[SCAN] epsilon-InSe (P-6m2): calculated minimum direct band gap = 0.738 eV; vs measured: band gap 1.31 eV (4 K, near-band-edge photoluminescence peak)
[PBEsol] UIr2Ge2 (I4/mmm), (001) in-plane biaxial strain of +1% (remark: not the ground state): strain along the (001) plane normal = -0.798 %